Calculated properties

* Na₈Ta₉N₁₈ [C2/m, no. 12]: r2SCAN bulk modulus B 125 GPa
* MgSi₄C₄O [P-3m1, no. 164]: r2SCAN+rVV10 calculated density 3.26 g/cm3, signed distance to the hull of all other phases (positive above) 45 meV per atom, cohesion energy 6.30 eV atom⁻¹
* ScTi4N6 [Cmcm], (130) surface: r2SCAN surface energy per unit area 1.57 J/m²
* RbCu₂NbSe₂S₂ [Ama2, no. 40]: r2SCAN+rVV10 E_form -0.93 eV atom⁻¹
* Cu2InGaSe4 [Pmn21], (010) surface: r2SCAN ionization potential 4.92 eV
* LiRhCdSn [P6₃mc, no. 186]: r2SCAN+rVV10 elastic shear modulus 35 GPa, Young's modulus (Y) 93 GPa
* Ba₃TeS₂ [P-3m1, no. 164]: r2SCAN+rVV10 E_form -2.31 eV atom⁻¹
* CsPr3Ru4Ir4Si8 [P4/mmm]: r2SCAN elastic shear modulus 61 GPa, Young's modulus (Y) 149 GPa
* In₄B₉N₁₃ [P-3m1, no. 164]: r2SCAN calculated density 3.94 g/cm3, signed distance to the hull of all other phases (positive above) 99 meV per atom, cohesion energy 5.79 eV atom⁻¹
* zirconium(IV) telluride (ZrTe₂) [P-31c, no. 163]: r2SCAN+D4 volume 33.4 Å³ per atom
* GdGaTiO₅ [Pbam, no. 55]: r2SCAN+U E_form -3.17 eV atom⁻¹
* CsVTeO₆ [Ima2, no. 46], neutral oxygen vacancy, O-rich limit: r2SCAN defect formation energy 1.87 eV
* monoclinic aluminum orthoniobate: HSE06 calculated E_g (direct) 5.37 eV
* LuRh [Pm-3m, no. 221]: r2SCAN volume 18.5 Å³ per atom [measured: volume 18.50 Å³/atom (diffraction)]
* Ni₂PtGa [P4/mmm, no. 123]: PBEsol elastic shear modulus 86 GPa, Young's modulus (Y) 228 GPa
* Co2AlB2 [Pmmm], (014) surface: RPBE RPBE ΔE_ads(*H) -0.40 eV, RPBE ΔE_ads(*N) -0.27 eV, hydrogen adsorption energy minus nitrogen adsorption energy calculated with the RPBE functional -0.13 eV